Benchmark for Dy2O3 (Ia-3)

### Volume
| source | value | notes |
|---|---|---|
| expt. | 15.01 Å³/atom | diffraction |
| r²SCAN0 | 14.73 Å³/atom | calculated |
| PBE0 | 14.88 Å³/atom | calculated |
| revTPSS | 14.93 Å³/atom | calculated |
| rev-vdW-DF2 | 14.94 Å³/atom | calculated |
| MS2 | 14.65 Å³/atom | calculated |
| r2SCAN meta-GGA | 14.88 Å³/atom | calculated |
| revPBE | 15.48 Å³/atom | calculated |
| DFT (PBEsol) | 14.66 Å³/atom | calculated |
| DFT (PBE) | 15.18 Å³/atom | calculated |
| DFT-LDA | 14.26 Å³/atom | calculated |
| vdW-DF2 | 15.98 Å³/atom | calculated |
| r²SCAN+D4 | 14.79 Å³/atom | calculated |
| optB86b-vdW | 14.92 Å³/atom | calculated |
| HSE06 hybrid DFT | 14.87 Å³/atom | calculated |

### Thermal expansion at 300 K
| source | value | notes |
|---|---|---|
| expt. | 7.58 10⁻⁶/K | C-form, 298 to 773 K |
| expt. | 7.74 10⁻⁶/K | - |
| r2SCAN meta-GGA | 6.3 10⁻⁶/K | calculated |

### Debye temperature
| source | value | notes |
|---|---|---|
| expt. | 377.9 K | Mn2O3 type, polycrystal, 298 K, from elastic constants |
| r2SCAN meta-GGA | 386 K | calculated |